First-principles data

## RbKAu2SeS (space group Amm2)
r2SCAN results
volume per atom: 30 A^3/atom

## NbCu4 (space group No. 87)
TM results
volume per atom: 13 A^3/atom

## BaSbAsO6 (space group No. 149), at 8 GPa
r2SCAN results
volume per atom: 14 A^3/atom

## In3AlNP3 (space group No. 8)
PBEsol results
volume per atom: 21 A^3/atom

## chalcopyrite ZnSnN2 (space group No. 122)
HSE06 results
volume per atom: 13 A^3/atom

## CaSn2 (space group No. 164)
LAK results
volume per atom: 32 A^3/atom

## Ga5P3As2 (space group No. 160)
PBEsol results
volume per atom: 21 A^3/atom

## ZrVBr6 (space group No. 162), at 3 GPa
vdW-DF2 results
volume per atom: 28 A^3/atom

## NaScTe2 (space group No. 164)
MS2 results
volume per atom: 29 A^3/atom

## TlInSe2 (space group No. 160)
r2SCAN results
volume per atom: 27 A^3/atom
observed: TlInSe2 (I4/mcm): volume = 27.90 Å³/atom (diffraction)

## BaAg2VS4 (space group No. 23)
r2SCAN results
volume per atom: 24 A^3/atom

## SrAg2GeP (space group I4mm)
optB88-vdW results
volume per atom: 22 A^3/atom

## Cd5S2Se2Te (space group No. 160)
LDA results
volume per atom: 22 A^3/atom

## Sn5SSe4 (space group No. 139)
SevenNet-l3i5 (machine-learned potential) results
volume per atom: 27 A^3/atom

## YInSc2Al2N6 (space group No. 8)
BEEF-vdW results
volume per atom: 11 A^3/atom

## SrCu2GeP (space group I4mm)
optB88-vdW results
volume per atom: 18 A^3/atom